Computed values

Compound	Symmetry	Theory	Spin magnetic moment μ_S on the nickel atom [μB]	experiment
Ni3TeO6	R3	BLYP	1.49	ordered moment 1.93 μB (for Ni, 1.5 K, neutron powder diffraction)